Simulation summary

TlAg2ReBr8 (P2/m) was studied in r²SCAN+rVV10, where its Neel temperature equals 203 K, its mean field temperature equals 308 K, its Curie Weiss temperature equals 64 K and its magnon bandwidth equals 119 meV.
tetragonal Al4Pt3RuLa2 (No. 115) was studied in r2SCAN, where its electrons per atom (filled shells, Pt 5d) equals 9.0, its band centre from the Fermi level (filled shells, Pt 5d) equals -3.89 eV, its electrons per atom (filled shells, Al 3p) equals 2.1 and its band centre from the Fermi level (filled shells, Al 3p) equals -3.19 eV.
monoclinic C9H12BNO4 (No. 4) was studied in HSE06, where its calculated least direct gap equals 4.83 eV and its calculated band gap with spin-orbit coupling equals 4.75 eV.
LiLaBi (P63/mmc) was studied in r²SCAN+rVV10, where its states at the Fermi level per eV per atom of its element (La 5d) equals 1.50, its states at the Fermi level per eV per atom of its element (La 4f) equals 0.14, its states at the Fermi level per eV per atom of its element (Bi 6s) equals 0.002 and its states at the Fermi level per eV per atom of its element (Bi 6p) equals 0.069.
tetragonal SnY5Ge2 (No. 140) was studied in r2SCAN, where its mean field temperature equals 40 K, its Curie Weiss temperature equals 29 K and its exchange stiffness equals 0.40 pJ/m.
Within r²SCAN+rVV10, monoclinic PuTh2Sr3As6 (No. 12) is found to have a field gradient Vzz (Th) of 7.57 ×10²¹ V/m², a field gradient's asymmetry (Th) of 0.10, a quadrupole coupling size (Th) of 569 MHz and a highest NQR line (Th) of 171 MHz.
Within r²SCAN+rVV10, C4H3N5 (P21/c) is found to have a volume of 10 Å³/atom. Experimentally, it has a volume of 10.75 Å³/atom (295 K, diffraction).
Within r²SCAN+rVV10, orthorhombic BiLa5Sb4 (No. 71) is found to have a wavelength (dip in reflectance) of 650 nm and a reflectance (dip in reflectance) of 35 %.
orthorhombic GaPt (No. 62) was studied in r2SCAN, where its plasma frequency equals 6.46 eV, its rms Fermi velocity equals 10.3 ×10⁵ m/s, its resistivity times mean free path equals 13.0 ×10⁻¹⁶ Ω m², its lowest plasma frequency equals 4.11 eV, its highest plasma frequency equals 7.49 eV and its resistivity times mean free path along best axis equals 9.33 ×10⁻¹⁶ Ω m².
tetragonal MoZr3 (No. 123) was studied in r2SCAN, where its states at the Fermi level per eV per atom of its element (Zr 4d) equals 1.12 and its states at the Fermi level per eV per atom of its element (Mo 4d) equals 1.58.
Within r2SCAN, hexagonal Zn3PdHf2 (No. 191) is found to have a states at the Fermi level per eV per atom of its element (Hf 5d) of 1.21, a states at the Fermi level per eV per atom of its element (Pd 4d) of 0.28 and a states at the Fermi level per eV per atom of its element (Zn 3d) of 0.020.
tetragonal AlNi6Co (No. 123) was studied in r2SCAN, where its resistivity times mean free path along worst axis equals 14.1 ×10⁻¹⁶ Ω m² and its spin polarisation of current equals 45 %.
SrHf3N4 (P63/mmc) was studied in r2SCAN, where its colour CIELAB (L*) equals 83, its colour CIELAB (a*) equals 6, its colour CIELAB (b*) equals 70 and its colour CIELAB (C*) equals 70.
tetragonal IrCo2V (No. 123) was studied in r2SCAN, where its electrons per atom (filled shells, V 3d) equals 3.9, its band centre from the Fermi level (filled shells, V 3d) equals -2.76 eV, its electrons per atom (filled shells, Co 3d) equals 7.8, its band centre from the Fermi level (filled shells, Co 3d) equals -2.37 eV, its electrons per atom (filled shells, Ir 5d) equals 8.0 and its band centre from the Fermi level (filled shells, Ir 5d) equals -3.80 eV.
tetragonal ZnMgSc4 (No. 123) was studied in r2SCAN, where its largest spin moment within a sphere equals 0.43 μB.
Within r²SCAN+rVV10, orthorhombic Tl2NaBr3 (No. 71) is found to have an electron mass (along a) of 0.42 m_e, an electron mass (along c) of 0.44 m_e and an electron mass (along b) of 0.53 m_e.
Within r²SCAN shifted to the HSE06 gap, Na4SrF6 (R-3c) is found to have an onset of direct absorption at 1 per μm of 6.93 eV, a calculated onset above band gap of 0.07 eV, an onset of direct absorption at 10 per μm of 8.03 eV, a direct absorption at 589 nm of 0.00 per μm and an efficiency of an ideal solar cell 0.5 μm thick by direct absorption of 0.0 %.
Pt2Ga5 (C2/c) was studied in r2SCAN, where its mean Bader charge (Pt) equals -1.24 e and its mean Bader charge (Ga) equals 0.50 e.
Within r2SCAN, monoclinic Cr3Mo2C2 (No. 12) is found to have a net magnetic moment of 0.1 μB/atom.
SrCa2Fe6As6 (C2/m) was studied in r2SCAN, where its volume equals 19 Å³/atom.
tetragonal Mo2AmNaO8 (No. 82) was studied in r2SCAN, where its hole mass (in the ab plane) equals 23 m_e.
monoclinic FeMnTe4 (No. 10) was studied in r²SCAN+rVV10, where its magnetisation equals 0.41 T and its spin polarisation at Fermi level equals 43 %.
Cr5FeRh6 (Immm) was studied in r2SCAN, where its states at the Fermi level equals 0.98 per eV per atom.
La2Pt4CuAl3 (P-4m2) was studied in r2SCAN, where its interband ε2 (3 eV) equals 8.7 and its interband ε2 (5 eV) equals 7.6.
Within r2SCAN, BaMo2O5(SeO3)2 (Cmc21) is found to have a quadrupole coupling size (Mo) of 3.33 MHz, a highest NQR line (Mo) of 0.980 MHz, a field gradient Vzz (Se) of -34.4 ×10²¹ V/m² and a field gradient's asymmetry (Se) of 0.09.
Within r²SCAN+rVV10, monoclinic AuRbBrCl2 (No. 12) is found to have a field gradient Vzz (Rb) of 0.57 ×10²¹ V/m², a field gradient's asymmetry (Rb) of 0.10, a quadrupole coupling size (Rb) of 1.85 MHz, a highest NQR line (Rb) of 0.926 MHz, a field gradient Vzz (Br) of 37.9 ×10²¹ V/m² and a field gradient's asymmetry (Br) of 0.02.
Mg2PtAu (P4/mmm) was studied in r2SCAN, where its mean Bader basin volume (Mg) equals 5.4 Å³, its mean Bader basin volume (Pt) equals 27.6 Å³ and its mean Bader basin volume (Au) equals 27.5 Å³.
Within HSE06, monoclinic MoFeSr4O8 (No. 12) is found to have a calculated band gap of 1.2 eV.
orthorhombic silver(I) thiocyanate (No. 58) was studied in HSE06, where its calculated band gap equals 3.5 eV. When AgSCN (C2/c) is measured, the band gap is 3.4 eV (powder, nanostructure, diffuse reflectance).
Within r2SCAN, tetragonal Ga2In2La (No. 139) is found to have a volume of 24 Å³/atom.
rhombohedral SnGa8Ag6 (No. 148) was studied in r2SCAN, where its field gradient Vzz (Ag) equals 2.47 ×10²¹ V/m², its field gradient's asymmetry (Ag) equals 0.66, its field gradient Vzz (Sn) equals 17.2 ×10²¹ V/m² and its field gradient's asymmetry (Sn) equals 0.00.
hexagonal Zn6Hf2Y (No. 191) was studied in r2SCAN, where its interband ε2 (3 eV) equals 8.2 and its interband ε2 (5 eV) equals 12.